Simulation summary

Within r2SCAN+DMFT at 600 K with a fixed double counting, Al4Ru3Mn2 (space group P-3m1) (double counting: fixed, kelvin: 600) is found to have a minimum of the magnetic-ion character at the VBM and at the CBM (DMFT, 0 if gapless or if the gap is set by a wide band) of 0.00 %.

Phosphorus in an interstitial position in ZnMg2O3 (space group P-3m1) was studied in the study of a defect (r2SCAN, against HSE06's band edges), where its E_form (mid-gap Fermi level, growth conditions favoring the defect) equals 6.10 eV and its interstitial formation energy at mid-gap (elemental reference) equals 4.64 eV.

Within HSE06, Ni8LuGd7O16 (space group P-1) is found to have a total magnetic moment per atom of 0.3 μB/atom.

Within r2SCAN, the (001) surface of Fe5Ir (space group Cmmm) is found to have a surface energy per unit area of 2.5 J/m^2.

Within r2SCAN, ZnCN2 (space group I-42d) is found to have a compression modulus of 79 GPa.

Within r2SCAN, ZrHf4C4 (space group I4/m) is found to have an E_form of -1.0 eV/atom.

Within G0W0@r2SCAN (with r2SCAN's spin-orbit coupling added), Tc2ZnO8 (space group P-3m1) is found to have a minimum vertical band gap from one-shot GW with spin-orbit coupling of 5.83 eV and a calculated minimum direct gap minus fundamental gap from G0W0 with spin-orbit coupling of 0.04 eV.

Within r2SCAN, WGe (space group P213) is found to have an E_form of 0.2 eV/atom.

InScY2 (space group Cmcm) was studied in r2SCAN, where its total magnetic moment per atom equals 0.5 μB/atom.

Within RPBE, the (001) surface plane of InAu6Cu5 (space group P2/m) is found to have an energy of hydrogen adsorption with the revised Perdew–Burke–Ernzerhof (RPBE) functional of 0.09 eV, an energy of oxygen adsorption with the revised Perdew–Burke–Ernzerhof (RPBE) functional of 1.37 eV and a ΔE_H* − ΔE_O* (RPBE) of -1.28 eV.

Within r2SCAN+rVV10, the (111) surface plane of Al3Os (space group P42/mnm) (remark: may be polar) is found to have a surface energy per unit area of 2.0 J/m^2.

Within HSE06, SrSc2O4 (space group Cmcm) is found to have a calculated smallest direct gap of 4.58 eV.

Mg2ZrO4 (space group Pbam) was studied in r2SCAN, where its volume per atom equals 11 Å³/atom.

AlGeTe (space group R-3m) was studied in optB88-vdW, where its E_form equals -0.3 eV/atom.

Within r2SCAN, ordered Mg0.2Zn0.8O (space group P3m1) is found to have an energy separation to the next conduction band at the CBM of 0.71 eV, a smallest energy separation to the next band among states near the valence band maximum of 0.00 eV, a hole effective mass in the lightest direction of 1.46 m_e, a magnitude of the exchange splitting of the valence band edge of 0.00 eV and a separation ΔE between the top valence band and the next lower band at the hole band edge of 0.00 eV.

Within r2SCAN+rVV10, the (110) surface of Mg3CdS4 (space group P-43m) is found to have a surface energy per unit area of 0.7 J/m^2.

Sn2U (space group Cmmm) was studied in r2SCAN, where its volume per atom equals 27 Å³/atom.

Ba3BO3As (space group P63/mmc) was studied in QSGW with the vertex, where its QP energy gap at the vertex-corrected QSGW level equals 3.16 eV and its smallest direct gap in vertex-corrected quasiparticle self-consistent GW equals 3.29 eV.

Within HSE06, pyrochlore Mn2Gd2O7 is found to have a calculated energy gap of 2.5 eV.

SmRb3F6 (space group P21/c) was studied in r2SCAN+rVV10 (remark: 4f levels left out), where its calculated energy gap equals 7.0 eV.

Within r2SCAN, In2SiSe (space group I-42d) is found to have a total magnetic moment per atom of 0.0 μB/atom.

CoSn-type TlPt (non-spin-polarized) was studied in r2SCAN, where its volume per atom equals 22 Å³/atom.

Mg2SeS (space group R-3m) was studied in r2SCAN+rVV10, where its mass per unit volume equals 3.51 g/cm³, its decomposition energy ΔEd (compound minus competing phases) equals 13 meV/atom and its crystal binding energy relative to isolated atoms equals 3.93 eV/atom.

SnCdLi2S4 (space group Pmn21) was studied in HSE06, where its volume per atom equals 23 Å³/atom. In the lab, it shows a volume of 22.48 Å³/atom (296 K, diffraction).

Within r2SCAN+rVV10, without spin-orbit coupling, at 300 K, ordered Cd0.5Zn0.5Se (space group P-4m2) is found to have an electron effective mass for density of states calculations of 0.11 m_e and a m*_DOS,h of 1.29 m_e.

Within r2SCAN+U, GaFeBi2O6 (space group P1) is found to have a shear modulus μ of 46 GPa and a Young modulus of 116 GPa.

Be2MgS3 (space group Cc) was studied in HSE06, where its calculated smallest direct gap equals 4.36 eV, its mass per unit volume equals 2.29 g/cm³ and its decomposition energy ΔEd (compound minus competing phases) equals 64 meV/atom.

Within r2SCAN+rVV10, Hf5Ga3 (space group P63/mcm) (remark: the magnetic order is undecided) is found to have a total magnetic moment per atom of 0.1 μB/atom.

The (10-10) surface plane of Bi3Ga3Zr10 (space group P-62m) (slab: large) was studied in RPBE, where its energy of hydrogen adsorption with the revised Perdew–Burke–Ernzerhof (RPBE) functional equals -0.84 eV.

Within r2SCAN+rVV10, In2Mg3S6 (space group R3) is found to have a shear modulus μ of 17 GPa and a Young modulus of 44 GPa.

Cd2HgSr (space group Cmcm) was studied in r2SCAN, where its shear modulus μ equals 19 GPa and its Young modulus equals 49 GPa.

PtNaGe (space group Pnma) was studied in r2SCAN, where its total magnetic moment per atom equals 0.0 μB/atom.